DFT results

- Hg$_{2}$Mg$_{3}$S$_{4}$Se (No. 160): PET-OMat-S (machine-learned potential) bulk modulus 51 GPa
- CuPt$_{3}$ (No. 123): hybrid DFT (HSE06) volume 14.4 Å³/atom
- NbO2F (Cc): SevenNet-0+D3(BJ) (machine-learned potential) highest zone-centre vibration of the computed cell 963.4 cm⁻¹
- VMo2S5Se (P3m1): HSE06+D3(BJ) formation energy -1.04 eV/atom
- copper metasilicate (No. 51): rVV10 (remark: not the ground state) formation energy -1.95 eV/atom
- AlB$_{2}$PAs$_{2}$ (No. 44): DFT-PBEsol electron effective mass 0.34 m_e
- AgTeF$_{6}$ (No. 225): hybrid DFT (HSE06) volume 20.7 Å³/atom
- Mg$_{4}$SSe$_{3}$ (No. 221), +0.8% strain applied along the [110] axis: BLYP calculated smallest direct gap 1.881 eV
- Hf2ReS3Te3 (P3m1): hybrid DFT (HSE06) calculated band gap 0.00 eV
- SrNiZnAl$_{2}$ (No. 107), same cell size and shape as SrPtZnAl$_{2}$: DFT (r2SCAN) (remark: without LO-TO splitting) highest zone-center phonon 269 cm-1
- AuAg$_{3}$ (No. 194): DFT (r2SCAN) resistivity from phonons at 300 K (in the basal plane) 3.024 μΩ cm, resistivity from phonons at 300 K (along c) 2.829 μΩ cm, electron-phonon coupling constant λ 0.173, electrons' mean free path at 300 K 34.29 nm
- Ca2MgSe3 (Immm): hybrid DFT (HSE06) calculated band gap 3.26 eV
- ZnIn$_{2}$SnO$_{6}$ (No. 146): MACE-MPA-0 (machine-learned potential) shear modulus (Hill average) 53.52 GPa, Young's modulus (Hill average) 142.4 GPa, elastic constant C11 248.4 GPa, elastic constant C12 126.1 GPa, elastic constant C13 85.36 GPa, elastic constant C33 191.4 GPa
- tetragonal BaPbO3 (I4/mcm), +2% biaxial strain in the (100) plane: MACE-MPA-0 (machine-learned potential) volume 16.8 Å³/atom [measured: unstrained BaPbO3 (C2/m): volume = 15.47 Å³/atom (diffraction)]
- TiMo$_{5}$Ge$_{2}$ (No. 115): MACE-MPA-0 (machine-learned potential) lowest optical phonon at the zone centre (negative if imaginary) 131.5 cm⁻¹
- ScRhPt2 (P4/mmm), -1% uniaxial strain along [100]: OFR2 density of states within about 0.2 eV of the Fermi level 0.820 states/eV per atom, mean Fermi velocity 4.337 10⁵ m/s, energy relative to the unstrained cell 1.127 meV/atom, uniaxial stress, positive in tension -2.171 GPa
- 1T-palladium ditelluride: AM05 density of states within about 0.2 eV of the Fermi level 0.495 states/eV per atom, mean Fermi velocity 6.742 10⁵ m/s
- GaVO4 (C2/m), on the lattice of AlVO4: GW (G0W0@HSE06) calculated smallest direct gap 4.549 eV
- titanium monophosphide (No. 187): LAK magnetic moment 0.45 μB/atom
- KNaCdTe$_{2}$ (No. 119): DFT-PBEsol bulk modulus 19 GPa
- SnBiO$_{2}$I (No. 107): hybrid DFT (HSE06) calculated band gap 2.24 eV
- WIrCu (No. 129): PET-OMat-S (machine-learned potential) formation energy -0.04 eV/atom
- Na$_{3}$Ba$_{3}$P$_{2}$Sb (No. 189): DFT (r2SCAN) volume 30.5 Å³/atom
- Ga$_{3}$AlSb$_{4}$ (No. 6): DFT (r2SCAN) lattice constant a 7.140 Å, lattice constant b 4.334 Å, lattice constant c 7.494 Å, density 5.178 g/cm³, mean distance to the nearest neighbour 2.655 Å, β of the conventional cell 90.01 °